First-principles data

With r²SCAN, we obtain for Cu2ZnSiTe2S2 (C2) an enthalpy of formation of -0.39 eV atom⁻¹.

With r2SCAN+rVV10, we obtain for talc (Mg3Si4O12H2) (P-1) an enthalpy of formation of -2.84 eV atom⁻¹. When it is measured, the formation enthalpy is -5897.9 kJ/mol, or -2.9108 eV/atom (talc, 298 K, synthetic sample, drop solution calorimetry).

With r²SCAN, we obtain for NbZrN2 (P4/mmm) an enthalpy of formation of -1.51 eV atom⁻¹.

Calculations on hafnium titanate (P-421m) with r²SCAN yield an enthalpy of formation of -3.52 eV atom⁻¹. In experiments on HfTiO4 (orthorhombic alpha-PbO2 type, disordered, Pbcn), the formation enthalpy is -2034 kJ/mol (powder, 298 K, oxide-melt solution calorimetry with tabulated oxide enthalpies).

With r2SCAN+rVV10, we obtain for CdAg2GeTe4 (I-4) an enthalpy of formation of -0.17 eV atom⁻¹.

With r²SCAN, we obtain for Mg4YLa (F-43m) an enthalpy of formation of -0.12 eV atom⁻¹.

Calculations on LiCs2SbCl6 (Fm-3m) with r2SCAN+rVV10 yield an enthalpy of formation of -1.86 eV atom⁻¹.

Calculations on ZrY2N3 (P-3m1) with r²SCAN yield an enthalpy of formation of -1.97 eV atom⁻¹.

Calculations on MgMo3S4 (P-1) with r2SCAN+rVV10 yield an enthalpy of formation of -1.00 eV atom⁻¹.

Calculations on antiperovskite BiCa3N (ISPIN = 1) with r2SCAN+rVV10 yield an enthalpy of formation of -1.25 eV atom⁻¹.

With r²SCAN, we obtain for Zr2Te (P63/mmc) an enthalpy of formation of -0.62 eV atom⁻¹.

With r²SCAN, we obtain for Pd3Tl2SeS (R3m) an enthalpy of formation of -0.41 eV atom⁻¹.

Calculations on cobalt aluminate spinel with r²SCAN yield an enthalpy of formation of -2.74 eV atom⁻¹. Measurements on it find a formation enthalpy of -2.8825 eV/atom (cubic, 298 K).

Calculations on Nb2TiB4 (Immm) with r²SCAN yield an enthalpy of formation of -0.95 eV atom⁻¹.

With r2SCAN+rVV10, we obtain for Be3ScAs3 (R-3) an enthalpy of formation of -0.61 eV atom⁻¹.

With r²SCAN, we obtain for BaPt3Al5 (Cmcm) an enthalpy of formation of -0.98 eV atom⁻¹.